Simulation summary

Crystal & Symmetry & Case & Functional & Remark & Result & observed \\
\hline
Sr3ZnFe2O6 & P4/mmm & - & SevenNet-l3i5 (machine-learned potential) & - & atomic volume 14.3 A^3/atom & - \\
rhombohedral MgO$_{2}$ & R$\bar{3}$m & - & HSE06@PBE & - & computed band gap 4.55 eV & MgO2 (Pa-3): optical gap 4.41 eV (nanostructure, UV-Vis absorption) \\
monoclinic HfZrNb$_{2}$O$_{8}$ & P2 & - & TPSS & - & DOS within ~0.4 eV of E$_{F}$ 0.456 states/eV per atom & - \\
orthorhombic Ba$_{2}$ScTaO$_{6}$ & Pmm2 & +3% axial strain along [100] at fixed cross-section & rSCAN & doubtful & hole effective mass m$_{h}$* harmonically averaged over directions 1.661 m₀ & - \\
hexagonal GeSi$_{4}$C$_{7}$ & P$\bar{6}$ & - & PBE+D3(BJ) & - & B$_{0}$ 104 GPa & - \\
rhombohedral Sc$_{2}$InGaO$_{6}$ & R3 & under biaxial strain of +1% in the (0001) plane & r2SCAN & - & out-of-plane strain normal to (0001) -0.932 % & - \\
Sr2MnFeO6 & P4/mmm & - & PET-OMat-S (machine-learned potential) & without LO-TO splitting & ω$_{max}$(Γ) 529 cm⁻¹ & - \\
trigonal TaSiC$_{2}$ & P3m1 & - & LDA & - & DOS within ~0.2 eV of E$_{F}$ 0.225 states/eV per atom & - \\
YScIn2N4 & R-3m & R-3m order with 33% unlike pairs & PBEsol & - & hole effective mass m$_{h}$* harmonically averaged over directions 0.422 m₀; energy relative to the R3m ordering 0.296 meV/atom & - \\
monoclinic Ti$_{2}$SSe$_{2}$Te & Cm & - & PBE+D3(BJ) & - & volumetric mass density 5.381 g/cm^3; average distance from each atom to its closest neighbor 2.508 Å; lattice parameter a 13.46 Å; cell parameter along the b axis 3.465 Å; length of lattice vector c 6.082 Å; β (conventional cell) 115.9 ° & - \\
tetragonal TaVO$_{5}$ & I4mm & - & PBE & - & computed minimum direct band gap 0.197 eV & - \\
hexagonal VSiC$_{2}$ & P6$_{3}$mc & - & PBE & - & DOS within ~0.2 eV of E$_{F}$ 0.559 states/eV per atom & - \\
alpha-Si$_{3}$N$_{4}$ & P31c & -1% uniaxial deformation along [1$\bar{1}$00] & PBEsol & - & atomic volume 10.5 A^3/atom & unstrained Si3N4 (P31c): volume 10.49 Å³/atom (diffraction) \\
hexagonal MgCl$_{2}$ & P6$_{3}$/mmc & - & PBEsol & - & isotropic shear modulus μ (Hill approximation) 10.81 GPa; aggregate Young's modulus Y (VRH) 29.54 GPa; elastic tensor component C$_{11}$ 41.04 GPa; elastic tensor component C$_{12}$ 36.98 GPa; elastic tensor component C$_{13}$ 13.29 GPa & - \\
cubic MnRhNiGe & F$\bar{4}$3m & - & PBE & - & net magnetic moment μ 1.05 μB/atom & - \\
Cd3ZnF8 & Cmmm & - & PBE & doubtful: it includes the strain energy of another functional's geometry & formation energy from the elements -2.25 eV atom⁻¹ & - \\
NdOCl & Cmme & - & r2SCAN & doubtful & hole effective mass m$_{h}$* harmonically averaged over directions 5.094 m₀ & - \\
ordered W$_{0.5}$Mo$_{0.5}$Se$_{2}$ & - & nanosheet & GFN1-xTB (tight binding) & - & computed minimum direct band gap 1.641 eV & - \\
rhombohedral ordered PbS$_{0.5}$Se$_{0.5}$ & R3m & - & PBE & - & volumetric mass density 5.859 g/cm^3; average distance from each atom to its closest neighbor 2.835 Å; avg. NN distance at the Pb site (4 neighbors) 2.957 Å & - \\
orthorhombic Zr$_{2}$HfSiO$_{8}$ & Cmmm & - & SevenNet-l3i5 (machine-learned potential) & - & B$_{0}$ 213 GPa & - \\
orthorhombic YAlO$_{3}$ & Imma & under biaxial strain of -1% in the (001) plane & GLLB-SC & - & hole effective mass m$_{h}$* harmonically averaged over directions 1.130 m₀ & - \\
hexagonal La2O2S & P-3m1 & +2.4% biaxial strain in the (11-20) plane, other dimensions held & PET-OMat-S (machine-learned potential) & - & lowest optical phonon frequency at Γ (imaginary shown as negative) 89.04 cm⁻¹ & - \\
cubic NbMnCoIn & F$\bar{4}$3m & - & PBEsol & - & volumetric mass density 9.492 g/cm^3; average distance from each atom to its closest neighbor 2.634 Å; lattice parameter a 6.082 Å; avg. NN distance at the In site (8 neighbors) 2.634 Å & - \\
rhombohedral KLiNb$_{2}$O$_{6}$ & R32 & - & PBEsol & - & hole effective mass m$_{h}$* harmonically averaged over directions 1.883 m₀ & - \\